Calculated properties

Crystal & Symmetry & Functional & Volume [Å³ per atom] & expt. \\
\hline
SrPt4Ga2 & P42/mnm & r2SCAN & 17.7 & - \\
K2Pt(CN)4 & Pccn & r2SCAN & 19.8 & volume = 19.88 Å³/atom (diffraction) \\